Simulation summary

RuO2 (Pa-3) was studied in GGA-PBEsol, where its density of states within about 0.4 eV of the Fermi level equals 0.487 states/eV per atom.
Within GGA-PBEsol, the (100) surface of orthorhombic Cs2S3 (Cmc21) (15.1 Å film) is found to have an ionization energy of 4.3 eV.
Within PET-OMat-S (machine-learned potential), monoclinic AlB3N4 (Pm) is found to have a volume of 8 Å³/atom.
Neutral O_i in zinc-blende GaP (32-atom cell, Ga-rich) was studied in MACE-MPA-0+D3(BJ) (machine-learned potential), where its defect formation energy equals -1.2 eV.
Within HSE06@PBE, monoclinic ordered Cd0.25Zn0.75S0.5Se0.5 (Cm) (under +2.4% of biaxial strain in the (11-20) plane (on the ordered crystal's own axes)) is found to have a theoretical widest gap near the Fermi level of 2.013 eV and a theoretical gap between filled and empty levels of 2.013 eV.
Ta3Nb (Fm-3m) was studied in r²SCAN, where its lattice constant a equals 6.614 Å.
Within LDA, the (11-20) surface of rhombohedral ordered In0.4Ga0.6As (R3m) (4.1 Å film) is found to have a theoretical smallest direct gap of 1.693 eV. Experiment gives In0.4Ga0.6As (alloy, F-43m) a band gap of 0.9 eV (polycrystal, direct, n-type, extrapolated to 0 K, optical absorption).
Within PBE+D3, a (010) slab of InSn (about 10 Å thick ({110} on the underlying cubic axes), with Tl for the outermost In) is found to have a work function of 3.7 eV.
A sheet of ScFeCl6 was studied in r²SCAN, where its electron affinity equals 6.5 eV.
Within PET-MAD-S 1.6 (machine-learned potential), low-cristobalite GaPO4 is found to have a volume of 14 Å³/atom. When it is measured, the volume is 13.89 Å³/atom (diffraction).
The (001) surface of insoluble anhydrite (CaSO4) (14.0 Å film) was studied in r²SCAN+D3(BJ), where its electron affinity equals 1.1 eV.
Within LDA, neutral V_Zr in α-Zr (36-atom cell) is found to have a density of states within about 0.4 eV of the Fermi level of 1.162 states/eV per atom.